Within SevenNet-l3i5 (machine-learned potential), La$_{2}$Mn$_{2}$O$_{7}$ (Fd$\bar{3}$m, no. 227) (using the Y$_{2}$Mn$_{2}$O$_{7}$ cell parameters) is found to have an incompressibility of 272 GPa.

Sn$_{5}$Ge$_{3}$ (P$\bar{4}$3m, no. 215) was studied in MACE-MPA-0 (machine-learned potential), where its incompressibility equals 41 GPa.

LuYAl₂O₆ (P3̄m1) was studied in MACE-MPA-0+D3(BJ) (machine-learned potential), where its incompressibility equals 178 GPa.

Within MACE-MPA-0 (machine-learned potential), YScTa$_{2}$O$_{8}$ (C2, no. 5) is found to have an incompressibility of 156 GPa.

Within MACE-MPA-0+D3(BJ) (machine-learned potential), Ge$_{3}$Si$_{3}$N$_{8}$ (R3, no. 146) is found to have an incompressibility of 224 GPa.

Within DFT (r2SCAN), wurtzite indium antimonide (P6$_{3}$mc, no. 186) is found to have an incompressibility of 42 GPa. Measurements on InSb (zincblende, F-43m) find a bulk modulus of 47.4 GPa.

TiAg (Pm$\bar{3}$m, no. 221) was studied in WC, where its incompressibility equals 132 GPa.

Within r2SCAN+D3(BJ)-ATM, WSSe (P$\bar{6}$m2, no. 187) is found to have an incompressibility of 54 GPa.

rock-salt vanadium nitride was studied in DFT (LDA), where its incompressibility equals 361 GPa. In the lab, VN (Fm-3m) shows a bulk modulus of 267.7 GPa (film, from elastic constants measured by line-focus acoustic microscopy).

Within DFT (LDA), rock-salt cadmium telluride (Fm$\bar{3}$m, no. 225) is found to have an incompressibility of 66 GPa. When CdTe (Fm-3m) is measured, the bulk modulus is 68.7 GPa (6-coordinate, high-pressure phase).

Within DFT (PBEsol), ThFe4Al8 (I4/mmm) is found to have an incompressibility of 137 GPa.

B2 AlCo (Pm-3m) was studied in DFT (r2SCAN), where its incompressibility equals 200 GPa. In experiments on it, the bulk modulus is 162 GPa (CsCl type).

Li8GeO6 (P63cm) was studied in PET-OMat-S (machine-learned potential), where its incompressibility equals 74 GPa.

Within PET-MAD-S 1.6 (machine-learned potential), RbClF$_{2}$ (R$\bar{3}$m, no. 166) is found to have an incompressibility of 25 GPa.

B8 aluminum phosphide was studied in PBE+D3(BJ), where its incompressibility equals 112 GPa. Measurements on AlP (F-43m) find a bulk modulus of 95 GPa.

Cs2Na2Sb2O5 (Cm) was studied in MACE-MPA-0 (machine-learned potential), where its incompressibility equals 15 GPa.

Ge$_{2}$ZrSnO$_{6}$ (P4/mmm, no. 123) was studied in DFT (PBE), where its incompressibility equals 156 GPa.

B2 RuAl (Pm-3m) (on the lattice of RuGa) was studied in DFT (r2SCAN), where its incompressibility equals 207 GPa. Experimentally, unstrained RuAl (Pm-3m) has a bulk modulus of 208 GPa (polycrystal, experimental column of Table 8).

Within PET-OMAD-S (machine-learned potential), WSiC$_{2}$ (R3m, no. 160) is found to have an incompressibility of 230 GPa.

Sb (Pm-3m) was studied in DFT (PBE), where its incompressibility equals 55 GPa. In the lab, Sb (rhombohedral, R-3m) shows a bulk modulus of 38.2 GPa.

GaAlBi$_{2}$ (R3m, no. 160) was studied in DFT (PBE), where its incompressibility equals 37 GPa.

Within DFT (PBEsol), TaWC2 (P4/mmm) is found to have an incompressibility of 367 GPa.

Pd$_{4}$B$_{3}$ (C2/c, no. 15) was studied in SevenNet-0 (machine-learned potential), where its incompressibility equals 173 GPa.

Within MACE-MPA-0 (machine-learned potential), diamond cubic tin is found to have an incompressibility of 36 GPa. Experimentally, it has a bulk modulus of 42.6 GPa (α (diamond cubic)).